Task: estimate the HSE06+D3 result for ordered GaTe0.5Se0.5 (space group R3m) (+1.5% (0001) biaxial strain).
Answer: calculated smallest valence-to-conduction band gap at the same k-point 1.032 eV, strain-induced change in total energy 3.637 meV per atom and mean biaxial stress (tension positive) 1.456 GPa
As measured, GaTe0.5Se0.5 (alloy, monoclinic, C2/m) has a band gap of 1.8 eV (nanostructure, photoluminescence).

Task: estimate the PET-OMat-S (machine-learned potential) result for SnMnAgCuSe4 (space group I-4).
Answer: bulk modulus K 50 GPa

Q: What does TPSS give for ordered Zn0.5Cd0.5S (space group P-4m2)?
A: The energy relative to the composition-weighted average of ZnS and CdS in their F-43m forms is 17.18 meV per atom.

Task: estimate the DFT-HSE06 result for PtNiMnSc (space group F-43m) (using the ScMnRhPt cell parameters).
Answer: density of states within about 0.2 eV of the Fermi energy 0.425 states/eV per atom, spin polarization around the Fermi energy 1.23 % and largest local spin magnetic moment μ_spin 4.448 μB